First-principles data

rodolicoite (iron(III) phosphate)
functional: DFT (r2SCAN)
remark: not the ground state
maximum spin magnetic moment on a single atom: 4.107 μ_B
expt.: FePO4 (Pnma): ordered moment 4.15 μB (for Fe, at 2 K, by neutron diffraction, on a powder)